Computed values

We ran r2SCAN on the (110) surface of Mg2ZnPd (Fm-3m) (6.9 Å film) (remark: doubtful: it includes the strain energy of another functional's geometry) and found that its surface energy is 1.01 J/m². When Sc3Al2InN6 (Cm) is calculated with PBEsol, the hole mass (harmonic mean over directions) is 0.425 m_e and the energy of mixing from Sc5InN6 and Al5InN6 in the C2/m structure is 58.30 meV/atom. We ran HSE06@PBE on a 2D slab of α-germanium selenide (3L) and found that its computed band gap is 1.39 eV. Measurements on GeSe (Pnma) find a band gap of 1.26 eV (nanostructure, 4 layers, diffuse reflectance). We ran PBEsol on a (100)-oriented film of ordered W0.5Mo0.5Si2 (thickness ≈ 8 Å, indexed as {001} in the underlying tetragonal cell) and found that its density of states within about 0.2 eV of the Fermi level is 0.568 states/eV per atom. When the (010) surface of monoclinic TiWHf2C4 (C2/m, #12) (7.9 Å thick film) is calculated with PBE, the work function is 3.61 eV. When the (0001) surface of hexagonal CdAg3 (P63/mmc, #194) (9.6 Å thick film) is calculated with RPBE, the work function is 4.34 eV. When a neutral Li vacancy (2-fold site) in Li3N (P6/mmm) (32-atom cell) is calculated with HSE06 (remark: doubtful), the net spin moment of the cell is 1 μB. We ran LDA on the (110) surface of tetragonal Al3Rh (P4/mmm, #123) (4.0 Å thick film) (remark: doubtful: it includes the strain energy of another functional's geometry) and found that its surface energy is 1.67 J/m². When Mo substituting for Ta in Ta2O5 (Pmmn) (25% Mo) is calculated with PBE, the lattice constant a is 3.851 Å, the lattice constant b is 13.10 Å, the lattice constant c is 3.890 Å, the mean distance from the doped site to its 6 nearest neighbours is 1.993 Å and the change in volume per atom is -1.073 %. We ran r2SCAN on bcc molybdenum and found that its density of states within about 0.4 eV of the Fermi level is 0.599 states/eV per atom. When a neutral Al vacancy in AlBN2 (P-4m2) (64-atom cell) is calculated with TPSS, the computed widest gap near the Fermi level is 2.299 eV and the computed gap between filled and empty levels is 0.000 eV. We ran PBEsol on As substituting for Ge in L12 Fe3Ge (25% As-doped) and found that its density of states within about 0.4 eV of the Fermi level is 0.949 states/eV per atom, its spin polarisation near the Fermi level is -43.48 %, its net spin moment of the cell is 25.37 μB and its largest spin moment on one atom is 2.161 μB. When rock salt tantalum carbide (Fm-3m, #225) is calculated with optB88-vdW (remark: doubtful), the density of states within about 0.4 eV of the Fermi level is 0.312 states/eV per atom. We ran LDA on a neutral Si monovacancy in monoclinic ScYSi2O7 (C2, #5) (33-atom simulation cell) and found that its computed widest gap near the Fermi level is 2.219 eV and its computed gap between filled and empty levels is 0.614 eV. When trigonal Hf3SSe2Te3 (P3m1, #156) is calculated with rev-vdW-DF2, the density of states within about 0.4 eV of the Fermi level is 0.258 states/eV per atom. We ran PBE on tetragonal ordered Hf0.5Zr0.5O2 (I41/a, #88) and found that its volume is 11.5 Å³ per atom. When the (10-10) surface of hexagonal Cu5W (P6322, #182) (11.6 Å thick film) is calculated with SCAN, the work function is 4.24 eV. When orthorhombic IrRhO4 (Cmmm, #65) is calculated with PBE, the bulk modulus is 250 GPa. We ran r2SCAN on a neutral O monovacancy (site 1 of 2) in monoclinic Cu2PdO4 (C2/c, #15) (28-atom supercell, referenced to the pure elements) (remark: doubtful: it includes the strain energy of another functional's geometry) and found that its defect formation energy is 1.98 eV. When N substituting for O (3-fold site) in orthorhombic Al2Rb2As2O7 (Imm2, #44) (7.14% N-doped) is calculated with r2SCAN, the lattice constant a is 5.451 Å, the lattice constant b is 9.656 Å, the lattice constant c is 8.963 Å, the mean distance from the doped site to its 2 nearest neighbours is 1.839 Å and the change in volume per atom is 1.211 %. We ran r2SCAN on monoclinic Hg3CdZn2Te6 (Cm, #8) and found that its computed band gap is 0.42 eV. When a neutral S monovacancy in hexagonal Li2Ba2CS (P-6m2, #187) (24-atom simulation cell) is calculated with HSE06@PBE, the computed widest gap near the Fermi level is 0.656 eV and the computed gap between filled and empty levels is 0.656 eV. When the (001) surface of diamond cubic Si (Fd-3m) (16.3 Å film, hydrogen-capped) is calculated with r2SCAN, the ionization potential is 5.01 eV. When orthorhombic ordered Zr0.5Ti0.5O2 (Pmma, #51) is calculated with PBE, the volume is 13.2 Å³ per atom.